First-principles data

Calculations on the (110) chalcopyrite copper indium sulfide surface (t<sub>film</sub> = 7.9 Å) with PBE+D3 yield a CBM depth below vacuum of 4.41 eV. In experiments on CuInS2 (chalcopyrite, I-42d), the electron affinity is 4.04 eV. With vdW-DF-C09, we obtain for a freestanding sheet of yttrium oxyiodide in P4/nmm (2 layers thick) a CBM depth below vacuum of 2.89 eV. With HSE06@PBE, we obtain for the (110) face of hawleyite (cadmium sulfide) (t<sub>film</sub> = 10.3 Å) a CBM depth below vacuum of 4.12 eV. Experiment gives CdS (P63mc) an electron affinity of 4.8 eV (single crystal, photoemission). Calculations on the (100) monoclinic gallium oxide surface (t<sub>film</sub> = 11.9 Å) with DFT-PBEsol yield a CBM depth below vacuum of 4.88 eV. In the lab, it shows an electron affinity of 4 eV (single crystal, (100) face, photoemission spectroscopy). With DFT (LDA), we obtain for the (100) beta-cesium chromium trichloride surface (t<sub>film</sub> = 12.4 Å) (remark: not the ground state) a CBM depth below vacuum of 3.13 eV. With DFT-PBEsol, we obtain for the (100) LaSi<sub>2</sub>NbO<sub>8</sub> surface in I-4m2 (t<sub>film</sub> = 6.9 Å) a CBM depth below vacuum of 4.59 eV. With PBE+D4, we obtain for a freestanding sheet of AlIn<sub>7</sub>Ga<sub>4</sub>Te<sub>2</sub>Se<sub>10</sub> (remark: doubtful) a CBM depth below vacuum of 4.20 eV. Calculations on the (110) B3 zinc oxide surface (t<sub>film</sub> = 6.5 Å) with HSE06@PBE yield a CBM depth below vacuum of 4.56 eV. When ZnO (P63mc) is measured, the electron affinity is 4.2 eV (approximate value).